With r²SCAN, we obtain for cubic ScZrRuCo (space group F-43m) (remark: doubtful: a missing or small moment may come from starting with too little spin, or none) a volume of 16.2 Å³ per atom.

Calculations on GaAl2N3 (space group Cc) with MS1 yield a volume of 10.8 Å³ per atom.

Calculations on SrAuAs (space group P-6m2) with r²SCAN yield a volume of 25.0 Å³ per atom.

With PBEsol, we obtain for rhombohedral TlAlPAs (space group R3m) a volume of 24.9 Å³ per atom.

With PBEsol, we obtain for tetragonal Sr$_{2}$CuZnO$_{4}$ (space group P4/mmm) (biaxially strained by +1% in the (001) plane) a volume of 15.8 Å³ per atom.

Calculations on orthorhombic RuB$_{2}$ (space group Pmmn) with LDA yield a volume of 8.8 Å³ per atom. In experiments on it, the volume is 8.97 Å³/atom (diffraction).

With HSE06, we obtain for RbLi₂YCl₆ (space group R3̄, no. 148) a volume of 29.7 Å³ per atom.

With PBEsol, we obtain for B2 CoFe (space group Pm-3m) a volume of 11.0 Å³ per atom. When CoFe (Pm-3m) is measured, the volume is 11.66 Å³/atom (diffraction).

With r2SCAN+D3(BJ), we obtain for trigonal In$_{2}$H$_{2}$IBr$_{3}$ (space group P3m1) a volume of 22.1 Å³ per atom.

With rigid-ion Morse (force field), we obtain for orthorhombic ordered Sn$_{0.5}$Si$_{0.5}$O$_{2}$ (space group Cmmm) (biaxially strained by -4.5% in the (001) plane) a volume of 9.6 Å³ per atom.

Calculations on rhombohedral Ca$_{2}$BiBr (space group R-3m) with PET-MAD-S 1.6 (machine-learned potential) yield a volume of 32.6 Å³ per atom.

With HSE06, we obtain for SnGeSi4 (space group P3m1) (+1.6% uniaxial strain along [0001]) a volume of 23.0 Å³ per atom.